DFT results

WMoO6, sheet, +2% uniaxial strain in its plane, at right angles to a shortest lattice vector; PBE; effective mass of electrons: 0.68 mₑ
AlNiRuTi [P4mm, No. 99]; PET-OMat-S (machine-learned potential); lowest zone-centre optic mode frequency (negative when imaginary): 164.9 cm^-1
AlInN$_{4}$ScY [Cm, No. 8], [001] axis strained uniaxially by +2.4%; r2SCAN; first-shell Al bond distance (max.): 2.146 Å; mean ε$_{trans}$: -0.520 %
LaLuO$_{3}$ [Pnma, No. 62]; PBE; volume: 15 Å³/atom
HfMgO$_{6}$SrZr [Pmm2, No. 25]; SevenNet-0+D3(BJ) (machine-learned potential); lowest zone-centre optic mode frequency (negative when imaginary): -27.69 cm^-1
F$_{4}$NaTl [R$\bar{3}$m, No. 166]; PBE; volume: 14 Å³/atom
AsB$_{3}$PSb [P3m1, No. 156]; PBEsol (remark: without LO-TO splitting); highest phonon wavenumber at q = 0 (without LO–TO splitting): 778 cm^-1
tetragonal NaNbO$_{3}$ [P4/mbm, No. 127]; PBEsol (remark: doubtful); effective mass of electrons: 0.39 mₑ
Cd2SSe [P-4m2]; GW (G0W0 from PBE); calculated minimum direct energy gap: 1.373 eV
HfTaNbN3 [I4mm]; PET-OMat-S (machine-learned potential); elastic constant C$_{11}$: 449.3 GPa; elastic constant C$_{12}$: 295.9 GPa; elastic constant C$_{13}$: 128.7 GPa; elastic constant C$_{33}$: 458.6 GPa; elastic constant C$_{44}$: -7.88 GPa
ordered Hg$_{0.5}$Zn$_{0.5}$Te [R$\bar{3}$m, No. 166]; r2SCAN; ΔE$_{f}$: -0.1 eV atom⁻¹
O$_{14}$P$_{4}$PbV$_{2}$ [P$\bar{1}$, No. 2]; SevenNet-l3i5 (machine-learned potential); volume: 13 Å³/atom [experimental value: volume 12.33 Å³/atom (diffraction)]